First-principles data

[r²SCAN] Pb2FeTaO6 (lead ferrotantalate) (Pmm2), +1% uniaxial strain along [001] (remark: not the ground state): maximum site-projected spin moment = 4.118 μ_B [experimental value: unstrained Pb2FeTaO6 (alloy, R3m): ordered moment 3.08 μB (for Fe, 10 K, neutron powder diffraction)]
[HSE06+D3] C4H20B4Cl2N2O6 (P-1), +2.4% uniaxial strain along [010]: first-shell H bond distance (max.) = 1.088 Å